Calculations on Ca4LuB3O10 [Cm] with DSH yield a calculated widest gap near the Fermi level of 8.210 eV and a calculated gap between filled and empty levels of 8.210 eV.
With HSE06, we obtain for a neutral Hg-on-Zn antisite in MgHg2ZnTe4 [R3m] (32-atom cell) a calculated widest gap near the Fermi level of 0.689 eV and a calculated gap between filled and empty levels of 0.689 eV.
With TM, we obtain for ilmenite-type zinc tin trioxide a calculated widest gap near the Fermi level of 1.674 eV and a calculated gap between filled and empty levels of 1.674 eV. Measurements on it find a band gap of 3.7 eV (powder, optical absorption).
Calculations on a Cd_{Ge} center in chalcopyrite zinc germanium diphosphide (x_Cd = 25%) with HSE06 yield a calculated widest gap near the Fermi level of 1.143 eV and a calculated gap between filled and empty levels of 0.000 eV. Experimentally, undoped ZnGeP2 (I-42d) has a band gap of 2.2 eV.
With HSE06, we obtain for GaNbO4 [C2/m] a calculated widest gap near the Fermi level of 5.214 eV and a calculated gap between filled and empty levels of 5.214 eV.
With HSE06, we obtain for Pb2 S1 Te1 [P-1, no. 2] a calculated widest gap near the Fermi level of 1.045 eV and a calculated gap between filled and empty levels of 1.045 eV.
With HSE06, we obtain for a 2D slab of Mg1 Mn2 O8 a calculated widest gap near the Fermi level of 3.087 eV and a calculated gap between filled and empty levels of 3.087 eV.
With r²SCAN, we obtain for a Cl_{S} center in Pb3 S1 Te3 Zn1 [Amm2, no. 38] (on 1 of 4 sublattice sites) a calculated widest gap near the Fermi level of 1.120 eV and a calculated gap between filled and empty levels of 0.000 eV.
Calculations on a neutral In_{Te} center (next to 2 In, 1 La and 3 Sr) in In1 La1 Sr2 Te4 [P2/m, no. 10] (32-atom supercell) with r2SCAN+rVV10 yield a calculated widest gap near the Fermi level of 0.484 eV and a calculated gap between filled and empty levels of 0.000 eV.
Calculations on a neutral V_{Br} center in indium monobromide [Cmcm, no. 63] (24-atom supercell) with PBEsol yield a calculated widest gap near the Fermi level of 0.569 eV and a calculated gap between filled and empty levels of 0.000 eV. Experiment gives InBr (Cmcm) a band gap of 2.13 eV (an indirect exciton gap, at 2 K, by wavelength-modulated absorption, on a single crystal).
With HSE06, we obtain for a Se_{S} center (next to 1 Ag, 1 Sc and 2 Sn) in Ag1 S4 Sc1 Sn1 [Imma, no. 74] (on 1 of 16 sublattice sites) a calculated widest gap near the Fermi level of 0.918 eV and a calculated gap between filled and empty levels of 0.918 eV.
With r2SCAN+D3(BJ)-ATM, we obtain for famatinite InGa3As4 a calculated widest gap near the Fermi level of 0.719 eV and a calculated gap between filled and empty levels of 0.719 eV. As measured, In0.25Ga0.75As (alloy, F-43m) has a band gap of 1.18 eV (film, strained on GaAs, optical measurement).
With PBEsol, we obtain for a Si_{Ga} center in Al3 Ga1 N3 P1 [Pm, no. 6] (on 1 of 4 sublattice sites) a calculated widest gap near the Fermi level of 0.228 eV and a calculated gap between filled and empty levels of 0.000 eV.
Calculations on ilmenite-type CuVO3 [R-3, no. 148] with HSE06 yield a calculated widest gap near the Fermi level of 1.457 eV and a calculated gap between filled and empty levels of 1.457 eV.
With DD-r2SCANH, we obtain for a neutral I_{i} center in Al1 I1 O6 Ra1 [P312, no. 149] (27-atom supercell) (remark: doubtful: the cell's symmetry or starting geometry may have kept it from a lower structure) a calculated widest gap near the Fermi level of 3.269 eV, a calculated gap between filled and empty levels of 3.269 eV, a net spin moment of the cell of 1 μB and a largest spin moment on one atom of 0.628 μB.
With B3LYP, we obtain for pyrochlore calcium pyroniobate a calculated widest gap near the Fermi level of 3.247 eV and a calculated gap between filled and empty levels of 3.247 eV. When Ca2Nb2O7 (phase not stated) is measured, the band gap is 4.3 eV (powder).
Calculations on Sn substituting for In in In2Al3Sb5 [Cm] (1 in 6) with r2SCAN+SOC yield a calculated widest gap near the Fermi level of 0.550 eV and a calculated gap between filled and empty levels of 0.000 eV.
With r²SCAN, we obtain for a neutral Li interstitial in Pb6SSe4Te [P1] (36-atom cell) a calculated widest gap near the Fermi level of 0.605 eV and a calculated gap between filled and empty levels of 0.000 eV.
With HSE06, we obtain for a Sb_{Te} center (site 3 of 4) in Cd5 Mg1 S2 Te4 [P3m1, no. 156] (on 1 of 12 sublattice sites) (remark: doubtful: the run may have ended in a false, metastable or unconverged electronic or spin state) a calculated widest gap near the Fermi level of 0.631 eV, a net spin moment of the cell of 0.000 μB and a largest spin moment on one atom of 0.000 μB.
Calculations on Al1 Ni1 O4 Sc1 [Imma, no. 74] with DD-r2SCANH (remark: not the ground state) yield a calculated widest gap near the Fermi level of 5.505 eV, a calculated gap between filled and empty levels of 5.505 eV and a largest spin moment on one atom of 1.754 μB.
With r²SCAN, we obtain for a neutral Ge_{Ti} center (site 1 of 2) in Ge2 Pt3 Si1 Ti3 [Imm2, no. 44] (36-atom supercell) a calculated widest gap near the Fermi level of 0.490 eV and a calculated gap between filled and empty levels of 0.490 eV.
Calculations on a neutral V_{Sb} center (4-fold site) in Mg4 Rb1 Sb3 [P4/mmm, no. 123] (32-atom supercell) with HSE06 (remark: doubtful) yield a calculated widest gap near the Fermi level of 0.809 eV and a net spin moment of the cell of 1 μB.
With DD-r2SCANH, we obtain for a neutral O interstitial in scheelite-type YVO4 [I41/a] (24-atom cell) a calculated widest gap near the Fermi level of 4.735 eV and a calculated gap between filled and empty levels of 4.735 eV. Experiment gives undoped YVO4 (I41/amd) an optical gap of 4.0 eV (absorption edge, approximate).
Calculations on strontium tin oxide [Imma, no. 74] with r2SCAN+rVV10+SOC yield a calculated widest gap near the Fermi level of 2.647 eV and a calculated gap between filled and empty levels of 2.647 eV. Experiment gives SrSnO3 (perovskite, Pnma) an optical gap of 4.06 eV.